First-principles data

ClH4InNa2O4 [P4/nmm] by GGA-PBEsol → formation energy -1.39 eV atom⁻¹
AuCu2Hf3Zn3 [P31m] by HSE12s → density of states within about 0.4 eV of the Fermi energy 0.499 states/eV per atom
(100) AsInO4 surface [I41/amd], 10.3 Å slab by HSEsol → theoretical Eg^dir 3.602 eV
Zr6C5O [C2/m], neutral Zr vacancy (site 1 of 2), 36-atom cell by r²SCAN → average nearest-neighbor outward relaxation at the defect site 0.122 Å, max. displacement of host atoms 0.138 Å
3R-AgGaO2, H_O, substitution level 1/14 by HSE (remark: doubtful: it includes the strain energy of another functional's geometry) → substitution energy E_sub 4.14 eV
Cd9Al2Zn13O24 [P31m], middle pair by GGA-PBEsol (remark: doubtful: the reference from which the result counts may be unsound) → pair interaction energy (negative = attractive) 0.987 eV
(100) As2LaNiRu surface [P4/nmm], 6.4 Å slab by r²SCAN → work function φ 3.93 eV
Mn4Co3Ni [P4/mmm], (110) surface, 4.0 Å film by PBEsol+SOC → density of states within about 0.2 eV of the Fermi energy 1.287 states/eV per atom, highest spin magnetic moment among all atomic sites 3.816 μB, maximum magnitude of the site-projected orbital moment 0.107 μB
(010) Al2Ru3Ti surface [Cmmm], 19.0 Å slab by r²SCAN → density of states within about 0.2 eV of the Fermi energy 0.685 states/eV per atom
Ag2B2SSe3 [C2] by PBEsol+D3(BJ) → theoretical Eg^dir 1.652 eV
BrHSTl2, film, in (100) orientation,, thickness ≈ 12 Å, indices referred to the ordered cell, Cs substituted for the outermost Tl by GGA-PBEsol → thickness between the outermost atoms 10.91 Å, distance from a substituted site to the nearest host atom in the film 3.300 Å
(11-20) C4VWZr2 surface [R3m], 7.9 Å slab by GGA-PBEsol → surface energy per unit area 2.98 J/m^2
LiBr [F-43m], Se substituting for Br, 1 in 27 by r²SCAN → theoretical maximum gap around the Fermi energy 4.510 eV, theoretical HOMO-LUMO energy gap ΔEHL 0.000 eV; vs measured: undoped LiBr (Fm-3m): optical gap 7.2 eV (lowest absorption peak)
CrRh2Se4 [P-1], Ir_Rh, substitution level 1/8 by HSE → density of states within about 0.4 eV of the Fermi energy 0.147 states/eV per atom, total spin moment per cell 0.002 μB, highest spin magnetic moment among all atomic sites 3.544 μB
Ge3Mo4V [C2/c], neutral Mo_V, calculated in a cell of 32 atoms by GGA-PBEsol → density of states within about 0.4 eV of the Fermi energy 0.620 states/eV per atom
Sc3SeSi [P21/m] by r²SCAN → minimum atomic pair distance r_min 2.678 Å
FeGe2NaO6 [C2/c] by GGA-PBEsol (remark: not the ground state) → magnetization M 0.50 Bohr magnetons per atom
YPd7 [Fm-3m], neutral H interstitial, 32-atom cell, Pd-rich by PET-MAD-S 1.6 (machine-learned potential) → formation energy E_f -0.11 eV
Cu2PbSe4Zn [Fmm2] by GGA-PBEsol → density of states within about 0.4 eV of the Fermi energy 0.373 states/eV per atom
Co3Nb, film, in (0001) orientation,, thickness ≈ 14 Å by HSEsol (remark: doubtful) → work function φ 4.73 eV
GaN3Sc4 [P63/mmc], S_N (site 1 of 2), doped with 4.17% sulfur by HSE → density of states within about 0.4 eV of the Fermi energy 0.180 states/eV per atom
Sr2ZnAl3 [Cm], (010) surface, 11.7 Å film by HSE → density of states within about 0.2 eV of the Fermi energy 0.479 states/eV per atom
Ca3Zn2Ga9 [C2/m], Ta substituting for Ca (12-fold site), 1 in 6 by GGA-PBEsol → substitution energy E_sub 2.96 eV
FePt2Ga [I4/mmm], neutral Pt vacancy, 32-atom cell by GGA-PBEsol → density of states within about 0.4 eV of the Fermi energy 0.791 states/eV per atom, electron spin polarization in an energy window around EF -64.97 %, total spin moment per cell 26.28 μB, highest spin magnetic moment among all atomic sites 2.987 μB